Simulation summary

MgS3Zn2 (space group Cm, no. 8), Cm ordering; HSEsol (remark: doubtful: it includes the strain energy of another functional's geometry); total energy with respect to the Imm2-ordered phase 3.408 meV per atom
C2Nb2Sr (space group P2/m, no. 10), biaxially strained by +2% in the (010) plane; DFT-LDA; mean density of states in a window of roughly ±0.2 eV centred on E_F 0.648 states/eV per atom
ε-H2Ti; WC (remark: doubtful); average band velocity magnitude at E_F 2.404 10⁵ m/s
ZnCdP2S6, sheet, +1% biaxial strain in its plane; DFT (PBE); average electron effective mass 0.25 m₀
CMo (space group P6_3/mmc, no. 194), under 10 GPa; RPBE; mean density of states in a window of roughly ±0.2 eV centred on E_F 0.378 states/eV per atom; average band velocity magnitude at E_F 3.605 10⁵ m/s
PbS5Sn4 (space group I4/mmm, no. 139), -2% uniaxial deformation along [110]; MACE-MPA-0 (machine-learned potential); E(ε) − E(0) 3.685 meV per atom; uniaxial tensile stress (negative in compression) -2.371 GPa
LaO6Ti2Y (space group R32, no. 155), under 8 GPa; DFT (PBE); cell volume per atom 11.7 Å3/atom
Ga2In2PSb3 (space group R3m, no. 160), +1.5% uniaxial deformation along [11-20]; r²SCAN+D4 (remark: doubtful); E(ε) − E(0) 1.278 meV per atom
Pb9Si7 (space group Cm, no. 8); AM05; cell volume per atom 31.5 Å3/atom
HfO4Zr (space group Pc, no. 7); r2SCAN meta-GGA; theoretical electronic band gap 4.54 eV
AlSbZn6 (space group R-3m, no. 166); PET-OMAD-S (machine-learned potential); elastic stiffness c11 82.41 GPa; elastic stiffness c12 82.42 GPa; elastic stiffness c13 53.20 GPa; elastic stiffness c33 73.79 GPa; elastic stiffness c44 0.30 GPa
Cs2CuF6Mn (space group R3m, no. 160); PBE+U; ΔE_f -2.66 eV per atom
Cl3Cs2GeI3 (space group R3m, no. 160); DFT (PBEsol); ΔE_f -1.24 eV per atom
AgGaH4O4 (space group P2/m, no. 10), under 3 GPa; PBE+D3(BJ); theoretical electronic band gap 1.04 eV
CoPd2Si6 (space group Immm, no. 71); DFT-LDA; electronic density of states at the Fermi level N(E_F) 0.185 states/eV per atom
FePt (space group Pm-3m, no. 221); DFT (PBEsol) (remark: not the ground state); mean density of states in a window of roughly ±0.2 eV centred on E_F 1.409 states/eV per atom; average band velocity magnitude at E_F 3.148 10⁵ m/s; spin polarization ratio near the Fermi energy -80.75 %; largest atomic spin magnetic moment 2.939 μB; vs experimental value: FePt (CuAuI type, P4/mmm): ordered moment = 2.8 μB (for Fe, 300 K, ordered, moment parallel to c, neutron diffraction)
MoNbS4 (space group P-3m1, no. 164), biaxially strained by -0.8% in the (0001) plane; optB88-vdW (remark: doubtful: the average over energy may be far from the value at the Fermi level itself, and can even change the other way); mean density of states in a window of roughly ±0.4 eV centred on E_F 0.354 states/eV per atom
Al2CaSi2 (space group P-3m1, no. 164); vdW-DF-C09; theoretical electronic band gap 0.00 eV; vs experimental value: band gap = 0 eV (Al2CaSi2 type, a metal, no gap)
Br2Pd, sheet; r2SCAN meta-GGA; avg. NN distance r_NN 2.638 Å; thickness between the outermost atoms 2.967 Å; a-axis length 3.778 Å; average distance from the Pd site to its 6 nearest neighbors 2.638 Å
Mo4S3Se5 (space group P3m1), P3m1 order with 10% unlike pairs; PBE+D3(BJ); theoretical electronic band gap 0.62 eV
NiAl7 (space group C2/m), -2.25% biaxial strain in the (001) plane, other dimensions held; DFT (PBEsol) (remark: doubtful: the k-mesh, or the interpolation on it, may be too coarse); mean density of states in a window of roughly ±0.2 eV centred on E_F 0.392 states/eV per atom
Mg2Cd3HgTe6 (space group Cm); HSE06@PBE; theoretical lowest direct bandgap 1.476 eV
kappa-AlCFe3, ε = +1.5% along [001], all other strain components zero; PET-OMat-S (machine-learned potential); E(ε) − E(0) 3.106 meV per atom; uniaxial tensile stress (negative in compression) 6.209 GPa
O5SV (space group Pnma, no. 62); DFT (PBE) (remark: doubtful); mean density of states in a window of roughly ±0.4 eV centred on E_F 0.186 states/eV per atom; spin polarization ratio near the Fermi energy 93.42 %; largest atomic spin magnetic moment 0.784 μB
CsCl-type AlRu; MACE-MPA-0 (machine-learned potential); cell volume per atom 13.6 Å3/atom; vs experimental value: volume = 13.39 Å³/atom (diffraction)
Mg2O6SiTi (space group R3, no. 146); SevenNet-0 (machine-learned potential); cell volume per atom 9.8 Å3/atom
AlBiO3 (space group R3m, no. 160), biaxially strained by +2.4% in the (0001) plane; DFT-LDA; E(ε) − E(0) 15.65 meV per atom; average in-plane stress (σ_xx + σ_yy)/2 (tensile > 0) 9.311 GPa
LiGaSe2 (space group Ima2); DFT (PBEsol); ΔE_f -0.81 eV per atom
Hg4SeTe3 (space group R-3m, no. 166), in the Pb4SeTe3 lattice; DFT (PBE) (remark: doubtful); mean density of states in a window of roughly ±0.2 eV centred on E_F 0.712 states/eV per atom
AlAsIn2Sb2 (space group P3m1, no. 156); DFT-LDA; elastic stiffness c44 23.30 GPa; polycrystalline Poisson's ratio ν (Hill average) 0.288; H_V (empirical estimate) 3.955 GPa; longitudinal wave speed c_L in a polycrystal 4.062 km s⁻¹; transverse sound velocity v_t of the polycrystalline aggregate 2.215 km s⁻¹; elastic-constant Debye temperature T_D 237.2 K
BiCo4Sb3Zr4 (space group P-43m, no. 215); RPBE; cell volume per atom 19.7 Å3/atom
CdHgSSe (space group P3m1, no. 156), biaxially strained by +1% in the (0001) plane; Stillinger-Weber (force field); lowest optical phonon frequency at Γ (imaginary shown as negative) 67.66 cm^-1